Computed values

Zr5Ga4Si (space group Cmcm), element: Si; r2SCAN; surface energy γ of the lowest-energy face in its most stable termination: 1.52 J/m2; work function of the most stable termination of the lowest-energy surface: 3.13 eV; exposed Si fraction on the most stable surface (top view): 3 %
triclinic CaSc$_8$SiS$_{10}$ (space group P1, triclinic), helium interstitial defect; r2SCAN; binding energy of a single interstitial He atom: -0.34 eV; excess volume of the cell with one added He atom over the pristine cell: 3.8 Å3; Δμ$_{tot}$ of the cell upon incorporation of a single He atom: 0.00 Bohr magnetons
monoclinic Li$_2$SrCaMgSiN$_4$ (space group P2$_1$/m, monoclinic); HSEsol; magnetic moment: 0.0 μ_B/atom
orthorhombic CaFe$_2$Al$_8$Si$_2$ (space group Cmcm, orthorhombic), neutral vacant iron site; r2SCAN; change in total supercell magnetisation on introducing a vacancy: 0.00 Bohr magnetons
rhombohedral RhBi$_6$ (space group R$\bar{3}$m, rhombohedral); r2SCAN+rVV10; ΔE$_f$: 0.0 eV/atom
tetragonal Ca$_2$As$_2$O$_7$ (space group P4$_1$2$_1$2, tetragonal); an optimally tuned hybrid (PBE-based); SR exact-exchange weight from optimal tuning: 31.0 %; ⟨r²⟩ − ⟨r⟩² of the Wannier function used for tuning: 0.93 Å²
orthorhombic Sr$_3$AlO$_4$F (space group Pnma, orthorhombic); G0W0 from r2SCAN; bandgap calculated with G0W0: 7.07 eV
rhombohedral ZrNb$_3$C$_4$ (space group R$\bar{3}$m, rhombohedral); r2SCAN; volume: 12 Å3/atom
tetragonal Cu$_{11}$Hg$_4$Ge$_5$Te$_{20}$ (space group I$\bar{4}$2m, tetragonal); r2SCAN; ΔE$_f$: -0.1 eV/atom
Ag2ZnSiSe4 (space group Pc); r2SCAN+rVV10; ΔE$_f$: -0.4 eV/atom
triclinic La$_2$HfTaO$_7$F (space group P$\bar{1}$, triclinic); HSE06, of the electrons alone, at long wavelengths; birefringence: 0.091; optical index n: 1.955
monoclinic Li$_4$CdGe$_2$Te$_2$Se$_5$ (space group Cc, monoclinic); r2SCAN+rVV10; ΔE$_f$: -0.8 eV/atom
orthorhombic Ti$_2$Ir$_2$Au$_2$Al (space group Amm2, orthorhombic); r2SCAN; bulk elastic modulus: 188 GPa
Cu2O (space group C2/m); r2SCAN+U+rVV10; magnetic moment: 0.0 μ_B/atom
hexagonal Fe$_6$Ge$_2$P (space group P$\bar{6}$2m, hexagonal); r2SCAN; largest site-resolved magnetic moment: 2.57 Bohr magnetons; spontaneous magnetization: 1.37 T; absolute DOS spin polarization at E$_F$: 35 %; energy of the lowest non-ferromagnetic order relative to the ferromagnetic state: 34 meV per magnetic atom
orthorhombic ZrMo$_2$O$_8$; HSE06; magnetic moment: 0.0 μ_B/atom
tetragonal FeCrWO$_6$ (space group P4$_2$nm, tetragonal); r2SCAN+U; ΔE$_f$: -2.1 eV/atom
Au9Ti24N16 (space group Cm); r2SCAN; ΔE$_f$: -1.4 eV/atom
rhombohedral YAlO$_3$ (space group R$\bar{3}$c, rhombohedral); r2SCAN; optical permittivity ε$_{opt}$: 3.94; lowest zone-centre optical mode frequency: 39 cm⁻¹; highest phonon frequency at Γ with the non-analytical term correction: 788 cm⁻¹ [experiment: YAlO3 (orthorhombic distorted perovskite (Pbnm), Pnma): electronic permittivity = 3.7 (single crystal, along c, 300 K, spectroscopic ellipsometry)]
triclinic Ni$_6$IrZn$_3$Ga$_2$(001) slab (space group P1, triclinic); RPBE; RPBE ΔE$_{ads}$(*C): 2.66 eV
hexagonal BeTe (space group P6$_3$mc, hexagonal), substitutional antimony impurity at the tellurium site; the study of a defect (r2SCAN+rVV10, along one configuration coordinate); acceptor-related photoluminescence bandwidth (room temperature): 0.31 eV; total Huang-Rhys (HR) factor of the defect centre: 4.8
orthorhombic Mg$_2$SiO$_4$ (space group Cmc2$_1$, orthorhombic); r2SCAN; magnetic moment: 0.0 μ_B/atom
orthorhombic Ta$_2$NbO$_7$F (space group Cmmm, orthorhombic); r2SCAN; volume: 14 Å3/atom
Bi15TcO8Se16 (space group P4mm); r2SCAN+rVV10; ΔE$_f$: -0.7 eV/atom